Q: What does r2SCAN+D3(BJ) give for cubic NbS2 (space group Pa-3, No. 205)?
A: The S-wave velocity of the polycrystalline material is 2.861 km s⁻¹ and the θ_D^el is 362.5 K.
In the lab, NbS2 (2H, P63/mmc) shows a Debye temperature of 259 K (calorimetric, heat capacity).

Q: What does r²SCAN give for monoclinic ordered MgGeP1.5As0.5 (space group C2, No. 5)?
A: The S-wave velocity of the polycrystalline material is 3.186 km s⁻¹ and the θ_D^el is 373.8 K.

Q: What does PET-MAD-S 1.6 (machine-learned potential) give for trigonal Ga3PAsSb (space group P3m1, No. 156) (P3m1 configuration, 25% heteroatomic pairs)?
A: The S-wave velocity of the polycrystalline material is 2.743 km s⁻¹ and the θ_D^el is 314.6 K.

Task: estimate the GGA-PBEsol result for orthorhombic ordered Sc0.2In0.6Al0.2N (space group Imm2, No. 44).
Answer: S-wave velocity of the polycrystalline material 3.105 km s⁻¹ and θ_D^el 429.3 K

Task: estimate the PET-MAD-S 1.6 (machine-learned potential) result for monoclinic ordered Hf0.5Zr0.5Ga (space group P2_1/c, No. 14).
Answer: S-wave velocity of the polycrystalline material 2.816 km s⁻¹ and θ_D^el 349.5 K

Q: What does PET-OMat-S (machine-learned potential) give for monoclinic Mn4NbTi3 (space group C2/m, No. 12)?
A: The S-wave velocity of the polycrystalline material is 3.036 km s⁻¹ and the θ_D^el is 425.1 K.

Q: What does r²SCAN give for SrMoFeP2 (space group I-4m2)?
A: The S-wave velocity of the polycrystalline material is 2.643 km s⁻¹ and the θ_D^el is 331.6 K.

Task: estimate the PET-OMat-S (machine-learned potential) result for tetragonal ordered Zr0.5Ti0.5FeIrGa (space group I-4, No. 82).
Answer: S-wave velocity of the polycrystalline material 2.584 km s⁻¹ and θ_D^el 355.4 K

Task: estimate the MACE-MPA-0 (machine-learned potential) result for monoclinic AuAg2RbS2 (space group C2/c, No. 15).
Answer: S-wave velocity of the polycrystalline material 0.942 km s⁻¹ and θ_D^el 100.1 K

Q: What does r²SCAN give for hexagonal Fe2ZrSb (space group P6_3/mmc, No. 194) (remark: not the ground state)?
A: The S-wave velocity of the polycrystalline material is 2.253 km s⁻¹ and the θ_D^el is 293.4 K.

Task: estimate the r²SCAN result for tetragonal GaFe7 (space group I4/mmm, No. 139).
Answer: S-wave velocity of the polycrystalline material 2.693 km s⁻¹ and θ_D^el 394.7 K

Q: What does BLYP give for orthorhombic HgCa2O3 (space group Immm, No. 71)?
A: The S-wave velocity of the polycrystalline material is 1.942 km s⁻¹ and the θ_D^el is 265.2 K.

Task: estimate the GGA-PBEsol result for tetragonal PdFe7 (space group I4/mmm, No. 139).
Answer: S-wave velocity of the polycrystalline material 3.028 km s⁻¹ and θ_D^el 443.2 K

Q: What does GGA-PBEsol give for orthorhombic Li2Au (space group Immm, No. 71)?
A: The S-wave velocity of the polycrystalline material is 1.557 km s⁻¹ and the θ_D^el is 211.7 K.

Task: estimate the r²SCAN result for inverse spinel Fe2MgO4 (space group Imma, No. 74).
Answer: S-wave velocity of the polycrystalline material 4.245 km s⁻¹ and θ_D^el 647.5 K

Q: What does GGA-PBEsol give for rhombohedral GeMoF6 (space group R-3, No. 148)?
A: The S-wave velocity of the polycrystalline material is 1.748 km s⁻¹ and the θ_D^el is 225.9 K.

Q: What does GGA-PBEsol give for orthorhombic ordered Sc0.2In0.4Ga0.4N (space group Imm2, No. 44)?
A: The S-wave velocity of the polycrystalline material is 3.197 km s⁻¹ and the θ_D^el is 447.9 K.

Task: estimate the PET-OMat-S (machine-learned potential) result for triclinic ordered CdSe0.5S0.25Te0.25 (space group P1, No. 1) (P1 configuration, 80% heteroatomic pairs).
Answer: S-wave velocity of the polycrystalline material 1.677 km s⁻¹ and θ_D^el 179.8 K

Q: What does r²SCAN give for NiAgIr6 (space group P4/mmm) (on the lattice of PtAgIr6)?
A: The S-wave velocity of the polycrystalline material is 2.494 km s⁻¹ and the θ_D^el is 339.0 K.

Task: estimate the PET-OMat-S (machine-learned potential) result for monoclinic Rh5CrV2 (space group Cm, No. 8).
Answer: S-wave velocity of the polycrystalline material 3.155 km s⁻¹ and θ_D^el 439.0 K

Q: What does r²SCAN give for orthorhombic ThSF2 (space group Pmmn, No. 59)?
A: The S-wave velocity of the polycrystalline material is 2.571 km s⁻¹ and the θ_D^el is 338.6 K.

Q: What does GGA-PBEsol give for BaPbHgO2I2 (space group Cm)?
A: The S-wave velocity of the polycrystalline material is 1.419 km s⁻¹ and the θ_D^el is 157.9 K.

Task: estimate the GGA-PBEsol result for tetragonal CdBa2Se2F2 (space group P-4m2, No. 115).
Answer: S-wave velocity of the polycrystalline material 2.086 km s⁻¹ and θ_D^el 239.3 K

Task: estimate the GGA-PBEsol result for rhombohedral CoGeO3 (space group R32, No. 155).
Answer: S-wave velocity of the polycrystalline material 3.758 km s⁻¹ and θ_D^el 589.2 K

Task: estimate the PET-MAD-S 1.6 (machine-learned potential) result for orthorhombic Al3Ru4Mo (space group Cmmm, No. 65) (Cmmm configuration, 42% heteroatomic pairs).
Answer: S-wave velocity of the polycrystalline material 3.491 km s⁻¹ and θ_D^el 484.1 K

Task: estimate the r²SCAN result for trigonal Al5InAs3Sb3 (space group P3m1, No. 156).
Answer: S-wave velocity of the polycrystalline material 2.853 km s⁻¹ and θ_D^el 314.5 K

Q: What does GGA-PBEsol give for tetragonal AlKTe2 (space group P4_2/m, No. 84)?
A: The S-wave velocity of the polycrystalline material is 0.866 km s⁻¹ and the θ_D^el is 80.50 K.

Q: What does PET-OMat-S (machine-learned potential) give for monoclinic AuAg2K3As2 (space group P2/c, No. 13)?
A: The S-wave velocity of the polycrystalline material is 1.341 km s⁻¹ and the θ_D^el is 145.8 K.

Q: What does r²SCAN give for orthorhombic Al3Ga4N4As3 (space group Imm2, No. 44)?
A: The S-wave velocity of the polycrystalline material is 3.759 km s⁻¹ and the θ_D^el is 504.2 K.

Task: estimate the GGA-PBEsol result for orthorhombic NbSc2SbO8 (space group Cmmm, No. 65).
Answer: S-wave velocity of the polycrystalline material 4.253 km s⁻¹ and θ_D^el 620.1 K

Q: What does PET-OMat-S+D3(BJ) (machine-learned potential) give for triclinic In2LiAgTe4 (space group P1, No. 1)?
A: The S-wave velocity of the polycrystalline material is 1.374 km s⁻¹ and the θ_D^el is 143.9 K.

Task: estimate the r²SCAN result for LaCoPtSi2 (space group P4/nmm) (on the lattice of LaIrPtSi2).
Answer: S-wave velocity of the polycrystalline material 2.571 km s⁻¹ and θ_D^el 326.6 K